r2SCAN+D3(BJ)-ATM gives hexagonal tungsten(IV) sulfide (WS2) (No. 194) (under biaxial strain of +2.4% in the (0001) plane, other dimensions fixed) a lowest optical phonon at the zone centre (negative if imaginary) of 21.50 cm⁻¹.
vdW-DF-cx gives monoclinic Mg4CdHgAs4 (No. 6) (remark: doubtful: the gap is so narrow that the bands may be inverted) an electron effective mass of 0.04 m_e.
LDA gives trigonal InGaP2 (No. 156) a bulk modulus of 78 GPa.
BLYP+D3(BJ) gives alpha-anhydrous magnesium chloride (No. 166) a volume of 22 Å³/atom. Experimentally, it has a volume of 21.88 Å³/atom (diffraction).
PBEsol predicts that trigonal Cu3Se2Te (No. 156) (+1% biaxial strain parallel to (0001)) has a density of states within about 0.4 eV of the Fermi level of 0.348 states/eV per atom and an energy relative to the unstrained cell of 1.148 meV/atom.
SevenNet-l3i5 (machine-learned potential) predicts that trigonal SnSi5C6 (No. 156) has a bulk modulus of 208 GPa.
LDA predicts that orthorhombic NbCoCu (No. 74) (-0.8% biaxial strain parallel to (001)) has a density of states within about 0.2 eV of the Fermi level of 1.287 states/eV per atom and a largest spin moment on one atom of 0.000 μB.
r²SCAN predicts that orthorhombic GeSiO4 (No. 65) (+2% uniaxial deformation along [100]) has a theoretical band gap of 3.9 eV.